{"formula": "Mo2VSnSe8 (molybdenum vanadium tin selenide)", "sg": "P3m1, trigonal", "xc": "TM", "calculated bandgap [eV]": 0.0}
{"formula": "Sr2BaNbO6 (strontium barium niobium oxide)", "sg": "C2/m, monoclinic", "xc": "MACE-MPA-0 (machine-learned potential)", "E_form [eV/atom]": -2.7}
{"formula": "intermetallic Sc4CoAg2Ga", "sg": "R-3m, rhombohedral", "case": "on the lattice of Sc4CoCu2Ga", "xc": "r2SCAN", "calculated bandgap [eV]": 0.0}
{"formula": "intermetallic Fe4CoGa2", "sg": "R-3m, rhombohedral", "xc": "PBEsol", "magnetization M [μ_B/atom]": 1.2}
{"formula": "AgAlGeO4", "sg": "I-4, tetragonal", "case": "I-4 order with 33% unlike pairs", "xc": "HSE06", "average volume per atom [Å³ per atom]": 15}
{"formula": "ordered Hg0.125Zn0.875S0.875Se0.125", "sg": "P3m1, trigonal", "xc": "PET-MAD-S 1.6 (machine-learned potential)", "c44 [GPa]": 25.39, "Poisson's ratio from the Hill-averaged bulk and shear moduli": 0.314, "isotropic aggregate V_P [km s⁻¹]": 4.765, "S-wave velocity of the polycrystalline material [km s⁻¹]": 2.480, "Debye temperature from elastic constants [K]": 301.1}
{"formula": "Sr3Ru2O7 (strontium ruthenium oxide)", "sg": "I4/mmm, tetragonal", "case": "+2% biaxial strain in the (110) plane, other dimensions held", "xc": "HISS", "magnetization M [μ_B/atom]": 0.3}
{"formula": "RuCo2NiAl4", "sg": "P4/mmm", "case": "-1.2% biaxial strain in the (100) plane", "xc": "HSE06", "calculated bandgap [eV]": 0.0}
{"formula": "intermetallic VCr2", "sg": "P21/m, monoclinic", "case": "on the lattice of VMo2", "xc": "r2SCAN", "reflectivity R(λ = 589 nm) [%]": 61.62, "optical constant n at 589 nm": 4.408, "k at 589 nm": 4.086, "optical constant n at 193 nm": 0.881, "k at 193 nm": 2.573}
{"formula": "SiC", "sg": "P3m1, trigonal", "case": "-1% biaxial strain in the (11-20) plane", "xc": "GFN1-xTB (tight binding)", "calculated min. direct gap [eV]": 2.916, "measured": "unstrained SiC (cubic, F-43m): smallest direct gap 6.0 eV (300 K)"}
{"formula": "SbAlF6", "sg": "R-3, rhombohedral", "xc": "r2SCAN", "calculated min. direct gap [eV]": 5.119}
{"formula": "intermetallic PdCdCu3", "sg": "C2/c, monoclinic", "xc": "HSE12", "density of electronic states g(E) within roughly 0.2 eV on either side of the Fermi level [states/eV per atom]": 0.214}
{"formula": "AgCuS (silver copper sulfide)", "sg": "Ima2, orthorhombic", "xc": "HSE06+D3(BJ)", "calculated min. direct gap [eV]": 1.236, "median ħω of optical transitions [eV]": 4.688, "measured": "AgCuS (room-temperature orthorhombic (beta), Cmc21): band gap 0.9 eV (optical diffuse reflectance)"}
{"formula": "MnS2 (manganese sulfide)", "sg": "P-3m1, trigonal", "case": "+3.6% biaxial strain in the (0001) plane, other dimensions held", "xc": "rev-vdW-DF2+SOC", "magnetization M [μ_B/atom]": 1.0}
{"formula": "ordered Si2.5Ge1.5C", "sg": "R3m, rhombohedral", "xc": "AM05", "density of electronic states g(E) within roughly 0.2 eV on either side of the Fermi level [states/eV per atom]": 0.128}
{"formula": "Mg4N2Se", "sg": "Cmcm, orthorhombic", "xc": "r2SCAN", "reciprocal of the direction-averaged inverse hole effective mass [m_0]": 0.561}